Formula; Space group; Case; Functional; Remark; Result; experimental value
TiCu3Te4(100); P-43m; -; PBEsol; -; γ_surf 0.46 J/m²; -
MoSnO4; I4_1md; -; HSEsol; -; volume per atom 11.4 Å³ per atom; -
AlIn3O6; R3; carriers: holes; a model fitted to full electron-phonon transport (PBEsol, on bands fitted to HSE06's, with spin-orbit coupling); -; maximum p-type power factor (direction-averaged, from a model fitted to full matrix elements) 18 μW/(cm K²); -
Au2BaSiSe4(010); I222; -; r2SCAN; -; VBM depth below vacuum 5.67 eV; -
ZnMgTeSe; R3m; -; Slack's formula on r2SCAN+rVV10's elastic constants; -; lattice thermal conductivity estimated with the Slack equation at 300 K 2.88 W/m-K; -
Ca3YZn4; Amm2; (001) surface; r2SCAN; -; γ_surf 0.60 J/m²; -
BiAg3Te4; C2/m; -; r2SCAN+rVV10; -; theoretical band gap 0.00 eV; -
IrBaSi; P4/nmm; -; r2SCAN; -; "rms Fermi velocity 3.67 10⁵ m/s; ħω_p,a 2.90 eV; b-axis plasma frequency 2.90 eV; plasma frequency along the c axis 3.18 eV"; -
Zn2CaAs2; P-3m1; -; AMSET without the carriers' screening of phonons (r2SCAN's bands fitted to HSE06's, with spin-orbit coupling); -; "n-type carrier mobility at 600 K computed with AMSET 85 cm2/V·s; maximum n-type power factor at 600 K (AMSET) 33.4 μW/(cm K²); thermoelectric power from AMSET for 10¹⁹ electrons/cm³ at 600 K -344 μV/K; peak n-type ZT at 600 K with an assumed lattice thermal conductivity 0.94; μ_e (AMSET, 600 K, second-best axis) 122 cm2/V·s; Fröhlich scattering rate for electrons in the pristine material at 600 K 78.6 per ps"; -
AlSiS; R-3m; -; DD-r2SCANH; -; theoretical band gap 1.90 eV; -
Ag3Te2; C2/m; -; HSE06; -; net magnetic moment μ 0.00 μB per atom; -
lithium niobite (LiNbO2); -; -; r2SCAN; -; "average sound velocity v_m 4.72 km s⁻¹; maximum sound velocity over all directions 8.86 km s⁻¹; minimum sound velocity over all directions 3.35 km s⁻¹; polycrystalline acoustic impedance 42.5 MRayl; κ_min (Cahill, 300 K) 1.51 W/m-K"; -
Ca2Hf3O8; C2/m; -; r2SCAN; -; "ρ_calc 6.75 g/cm³; signed distance to the hull of all other phases (positive above) 62 meV/atom; atomisation energy per atom 7.16 eV/atom"; -
tetragonal potassium chromium trifluoride; -; -; r2SCAN+U; -; E_f -2.87 eV/atom; -
InLuO3; P6_3cm; -; PBE0; -; volume per atom 13.6 Å³ per atom; -
Ga2CuRh; Cmme; pair: Cu Ga; PET-MAD, in a cluster expansion on structures that the potential relaxed and DFT didn't; -; "order–disorder T_c (MLIP cluster expansion) 2380 K; anti-site defect concentration at T = 1000 K (MLIP-trained CE) 1.9 %; ordering energy from an MLIP-based cluster expansion 94 meV/atom"; -
NbThC2; R-3m; -; anisotropic Eliashberg theory in PBEsol; -; T_c obtained by solving the anisotropic Eliashberg equations 4.7 K; -
YZrPt6; P4/mmm; -; r2SCAN; -; "ρ_calc 16.78 g/cm³; signed distance to the hull of all other phases (positive above) -5 meV/atom; atomisation energy per atom 6.59 eV/atom; N(E_F) 0.40 per eV per atom"; -
PtLaBr; P2_13; -; HSE06; -; theoretical minimum direct energy gap 2.90 eV; -
nitrogen; R-3c; -; HSE06; -; theoretical band gap 9.72 eV; N2 (Pa-3): optical gap = 8.5 eV (film, 6 K, VUV absorption)
BiHg2Ba; Fm-3m; -; G₀W₀@r2SCAN; -; "G0W0 band narrowing at the Fermi level (r2SCAN starting point) -1 %; occupied quasiparticle bandwidth from one-shot GW on r2SCAN 5.89 eV; quasiparticle renormalization factor Z at E_F from G₀W₀ on top of r²SCAN 0.738"; -
Ni15Fe2Y2; R-3m; -; r2SCAN; -; "elastic shear modulus 87 GPa; modulus of elasticity 223 GPa"; -
ZnCa2N2; I4/mmm; -; Kwant, on bands from HSE06 with spin-orbit coupling; or less, for an indirect gap, without phonons; reverse tunneling current at V_R = 0.3 V -6 log₁₀ of A/cm²; -
In2Pd8Sb; P4/mmm; -; Ziman's formula (on r2SCAN's electron-phonon coupling, with PBEsol's spin-orbit correction); -; temperature coefficient of the phonon-limited resistivity at 300 K (r2SCAN, with any spin-orbit correction) 0.349 % per K; -